{"compound": "WBe2C2", "space_group": "P-3m1", "method": "DFT-r2SCAN", "V/N [Å3/atom]": 8.2}
{"compound": "Ti2MnNiSi2", "space_group": "P21/m", "system": "j: 0.8, double counting: fixed, bands: pbesol, kelvin: 600", "method": "PBEsol+DMFT at 600 K with J = 0.8 eV and a fixed double counting, paramagnetic", "theoretical paramagnetic-phase band gap from dynamical mean-field theory [eV]": 0.0, "mass enhancement m*/m from DFT+DMFT": 2.68, "linear specific-heat coefficient γ (DMFT, per f.u.) [mJ/(mol K²)]": 36.3, "maximum single-axis long-lived local moment of the paramagnetic phase from DMFT [Bohr magnetons]": 1.66, "largest DMFT instantaneous on-site magnetic moment (z component) [Bohr magnetons]": 2.53}
{"compound": "Ga2Ge", "space_group": "C2", "method": "DFT-r2SCAN", "magnetization M [μB/atom]": 0.00}
{"compound": "hexagonal Li3Ba2EuBi3", "space_group": "P63/mcm, #193", "method": "DFT-HSE06", "theoretical band gap [eV]": 0.81}
{"compound": "rhombohedral sodium indate", "space_group": "R-3m, #166", "method": "DFT-HSE06", "theoretical direct gap Eg^dir [eV]": 3.67, "theoretical band-gap energy (incl. SOC) [eV]": 3.59, "observed": "band gap = 3.85 eV (powder, diffuse reflectance), band gap = 3.9 eV (powder)"}
{"compound": "Ag2Ta2Se5", "space_group": "P21/m", "method": "r2SCAN+rVV10", "maximum local magnetic moment [Bohr magnetons]": 0.39, "Js [T]": 0.00, "magnetic energy difference ΔE = E_other − EFM (lowest-energy other order) [meV per magnetic atom]": -33}
{"compound": "tetragonal ditungsten boride", "space_group": "I4/mcm, #140", "method": "DFT-r2SCAN", "volumetric mass density [g/cm3]": 17.09, "formation energy with respect to competing phases [meV atom⁻¹]": -13, "cohesive energy [eV atom⁻¹]": 7.64, "electronic DOS g(EF) [per eV per atom]": 0.54, "observed": "density = 17.09 g/cm³ (tetragonal, theoretical density)"}
{"compound": "GaTi2TaO8", "space_group": "P21/m", "method": "r2SCANh", "theoretical band gap [eV]": 3.33}
{"compound": "triclinic C5H4", "space_group": "P1, #1", "method": "r2SCAN+rVV10", "modulus of rigidity [GPa]": 21, "elastic modulus [GPa]": 53}
{"compound": "tetragonal RaCdO2", "space_group": "I4/mcm, #140", "method": "DFT-r2SCAN", "V/N [Å3/atom]": 19.1}
{"compound": "Mn2O2(SO4)", "space_group": "R3m", "method": "r2SCAN+U", "V/N [Å3/atom]": 13.8}
{"compound": "wakefieldite (yttrium orthovanadate)", "method": "r2SCAN+rVV10", "magnetization M [μB/atom]": 0.00}
{"compound": "orthorhombic YScS3", "space_group": "Pnma, #62", "method": "the RPA on a reaction (on r2SCAN's orbitals, with some energies from r2SCAN)", "remark": "with the correction of another form of a product", "RPA energy released on O2 uptake [eV per molecule]": 5.86}
{"compound": "Bi4B18SeS17", "space_group": "P1", "method": "r2SCAN+rVV10", "formation enthalpy [eV atom⁻¹]": -0.41}
{"compound": "orthorhombic CaMgFe2O5", "space_group": "Cmcm, #63", "method": "r2SCAN+U", "volumetric mass density [g/cm3]": 4.50, "formation energy with respect to competing phases [meV atom⁻¹]": 22}
{"compound": "FeCoAs", "space_group": "F-43m", "method": "DFT-r2SCAN", "formation enthalpy [eV atom⁻¹]": -0.15}